DFT results

[SevenNet-l3i5 (machine-learned potential)] Pd₂AgAu (space group P2/m): highest zone-centre vibration of the computed cell = 171.9 cm⁻¹, energy of mixing from PdAg and PdAu in the R-3m structure = -20.25 meV/atom
[LDA+U] BaTiV₂O₈ (space group P3̄m1): computed band gap = 2.4 eV
[mTASK] ZnTiTeO₆ (space group P312): mean electron effective mass = 0.63 electron masses
[LDA+U] Li₂TiN₂ (space group P3̄m1), uniaxial strain ∥ [11̄00]: -1.2%: static dielectric constant = 43
[PBEsol] TiPtCu₄ (space group F4̄3m): resistivity at 300 K = 27 μΩ cm
[PBEsol+D3(BJ)] SrAlSnH (space group P3m1): hole mass (harmonic mean over directions) = 0.915 m_e
[HSE06] AgCdInSe₃ (space group Cm): computed smallest direct gap = 0.752 eV
[DD-r²SCANH] Cu₂ZnSiS₂Se₂ (space group Fmm2), -1% biaxial strain parallel to (001): computed smallest direct gap = 2.195 eV
[SCAN] W₃Mo₃Al₂ (space group R32): formation energy = -0.2 eV per atom
[HSE06] C49 HfGe₂, uniaxial strain ∥ [001]: -1%: volume = 18 Å³ per atom [expt.: unstrained HfGe2 (Cmcm): volume = 18.03 Å³/atom (diffraction)]
[LAK] Au5Cu (space group P4/mmm): density of states within about 0.2 eV of the Fermi level = 0.254 states/eV per atom
[MACE-MPA-0 (machine-learned potential)] Ca8N2Bi2TeSe (space group Amm2) (remark: without LO-TO splitting): highest zone-center phonon frequency = 394 cm⁻¹
[rVV10] MgYSn₂ (space group P4/mmm): volume = 25 Å³ per atom
[HSE06+BSE] RbPbIrH6 (space group P3m1): binding energy of the lowest direct exciton = 0.589 eV, energy of the lowest bright exciton = 2.515 eV
[PET-OMat-S (machine-learned potential)] BaCaBiBr (space group R3̄m): volume = 41 Å³ per atom
[HISS] Sr₂AuAg (space group P4/mmm): volume = 30 Å³ per atom
[LDA] TiO2(B) (space group C2/m), +0.5% uniaxial strain along [001]: volume = 12 Å³ per atom [expt.: unstrained TiO2 (P42/mnm): volume = 10.38 Å³/atom (diffraction)]
[r²SCAN50] InAl₂BN₄ (space group P4̄2m): computed smallest direct gap = 6.251 eV
[PBEsol] MgVGe (space group P4/nmm): density of states within about 0.2 eV of the Fermi level = 0.525 states/eV per atom, shear modulus (Hill average) = 52.31 GPa, Young's modulus (Hill average) = 132.9 GPa, elastic constant C11 = 140.8 GPa, elastic constant C12 = 92.96 GPa, elastic constant C13 = 50.01 GPa
[HSE06] Sc₃S₄ (space group I4/mmm), +0.8% biaxial strain parallel to (100): density of states within about 0.2 eV of the Fermi level = 0.222 states/eV per atom, energy relative to the unstrained cell = 1.759 meV/atom, mean in-plane stress, positive in tension = 1.739 GPa
[PBEsol] Na₂MnSnS₄ (space group I4̄): net magnetic moment = 0.0 μB per atom
[HSE06] Au₂Pd₃In (space group P6̄m2): formation energy = 0.0 eV per atom
[r²SCAN] Mo₂IrNi (space group P4/mmm): resistivity at 300 K = 13 μΩ cm
[PET-MAD-S 1.6+D3(BJ) (machine-learned potential)] ZrSSe (space group P3m1), +2% biaxial strain parallel to (0001): volume = 25 Å³ per atom